{"formula": "zinc-blende gallium(III) arsenide", "sg": "F-43m, No. 216", "case": "+1.2% uniaxial strain along [110]", "measured": "unstrained GaAs (sphalerite, F-43m): band gap 1.43 eV (at Γ)", "xc": "PBEsol", "calculated band gap [eV]": 0.3}
{"formula": "hexagonal palladium monotelluride", "measured": "resistivity 61.7 μΩ cm (NiAs-type hexagonal, single crystal, 300 K, four-probe resistivity)", "xc": "PBEsol", "resistivity at 300 K [μΩ cm]": 22}
{"formula": "NaNCO", "sg": "R3m, No. 160", "case": "at 5 GPa", "xc": "PW91", "hole mass (harmonic mean over directions) [m_e]": 2.186}
{"formula": "IrO2", "sg": "P42/mnm", "case": "at 3 GPa", "measured": "IrO2 (P42/mnm) at ambient pressure: volume 10.68 Å³/atom (diffraction)", "xc": "RPBE", "volume [Å³ per atom]": 11}
{"formula": "Ge3Sn", "sg": "P-4m2, No. 115", "xc": "r2SCAN", "volume [Å³ per atom]": 26}
{"formula": "AgLiGe", "sg": "P63/mmc, No. 194", "xc": "r2SCAN", "remark": "without LO-TO splitting", "highest zone-center phonon frequency [cm⁻¹]": 346}
{"formula": "Mo2AsP", "sg": "P-6m2", "xc": "r2SCAN", "remark": "without LO-TO splitting", "highest zone-center phonon frequency [cm⁻¹]": 415}
{"formula": "SrNa", "sg": "Pm-3m", "xc": "LDA", "density of states within about 0.2 eV of the Fermi level [states/eV per atom]": 0.766, "mean Fermi velocity [10⁵ m/s]": 6.044}
{"formula": "Li5Zr2", "sg": "R-3m", "xc": "LDA", "density of states within about 0.2 eV of the Fermi level [states/eV per atom]": 0.697}
{"formula": "carbon", "sg": "Fd-3m, No. 227", "case": "+1.6% uniaxial strain along [001], other dimensions held", "measured": "C (diamond, Fd-3m): hole mass 1.1 m_e (single crystal, effective mass from Hall data, natural p-type, Hall measurements)", "xc": "PBE+D4", "hole mass (harmonic mean over directions) [m_e]": 0.341, "energy relative to the unstrained cell [meV/atom]": 4.784, "uniaxial stress, positive in tension [GPa]": 16.80}
{"formula": "KLaTe2", "sg": "R-3m", "measured": "volume 38.36 Å³/atom (diffraction)", "xc": "PBEsol", "volume [Å³ per atom]": 38}
{"formula": "MoNi", "sg": "Pm-3m, No. 221", "case": "on the lattice of WMo", "xc": "PBE", "net magnetic moment [μB per atom]": 0.0}
{"formula": "Al5WTaTi", "sg": "P4/mmm, No. 123", "xc": "PBEsol", "density of states within about 0.2 eV of the Fermi level [states/eV per atom]": 0.582}
{"formula": "zinc-blende hafnium monocarbide", "xc": "vdW-DF-cx", "volume [Å³ per atom]": 16}
{"formula": "SnCu3", "sg": "Pm-3m, No. 221", "xc": "PET-OMAD-S (machine-learned potential)", "longitudinal speed of sound in a polycrystal [km/s]": 4.138, "transverse speed of sound in a polycrystal [km/s]": 1.928, "elastic Debye temperature [K]": 269.3}
{"formula": "cubic boron arsenide", "sg": "F-43m, No. 216", "case": "at 10 GPa", "measured": "BAs (F-43m) at ambient pressure: volume 13.63 Å³/atom (diffraction)", "xc": "PBE", "volume [Å³ per atom]": 13}
{"formula": "periclase (magnesia)", "case": "+1.5% shear strain between [110] and [001]", "measured": "MgO (periclase, Fm-3m): longitudinal speed of sound 9.7 km/s (298 K, VRH aggregate from single-crystal moduli); unstrained MgO (Fm-3m): Debye temperature 950 K (from elastic constants, approximate value); unstrained MgO (periclase, Fm-3m): transverse speed of sound 6.01 km/s", "xc": "PBEsol", "longitudinal speed of sound in a polycrystal [km/s]": 9.523, "transverse speed of sound in a polycrystal [km/s]": 5.911, "elastic Debye temperature [K]": 920.3}
{"formula": "BeHgS2", "sg": "R3m", "xc": "PBEsol", "bulk modulus [GPa]": 70}
{"formula": "rock-salt lithium fluoride", "measured": "shear modulus 49 GPa, Young's modulus 116 GPa (cubic, polycrystal, 293 K), C11 119 GPa (single crystal, 298 K), C12 42 GPa (single crystal, 300 K), C44 63.64 GPa (NaCl type, single crystal, 298 K, adiabatic)", "xc": "PBEsol", "shear modulus (Hill average) [GPa]": 53.83, "Young's modulus (Hill average) [GPa]": 130.2, "elastic constant C11 [GPa]": 132.9, "elastic constant C12 [GPa]": 45.40, "elastic constant C44 [GPa]": 61.82}
{"formula": "tantalum diphosphide", "sg": "C2/m, No. 12", "xc": "PBEsol", "remark": "without LO-TO splitting", "highest zone-center phonon frequency [cm⁻¹]": 450}
{"formula": "TaTiSi2", "sg": "R-3m, No. 166", "xc": "PBEsol", "density [g/cm³]": 7.283, "mean distance to the nearest neighbour [Å]": 2.522, "lattice constant a [Å]": 3.567, "lattice constant c [Å]": 17.69, "mean distance from the Si site to its 6 nearest neighbours [Å]": 2.533}
{"formula": "magnesium germanium nitride", "sg": "P3m1, No. 156", "case": "+3% biaxial strain in the (0001) plane", "measured": "MgGeN2 (Pna21): band gap 4.28 eV (film, optical transmittance)", "xc": "HSE06", "calculated smallest direct gap [eV]": 1.032}
{"formula": "rock-salt quicklime", "sg": "Fm-3m, No. 225", "measured": "smallest direct gap 6.88 eV (NaCl structure, 2 K, at X)", "xc": "PBE+D3(BJ)", "calculated smallest direct gap [eV]": 4.012}
{"formula": "BiAgBa", "sg": "P63/mmc, No. 194", "xc": "mBJ", "remark": "doubtful: so small a gap may close between the k-points", "calculated band gap [eV]": 0.1}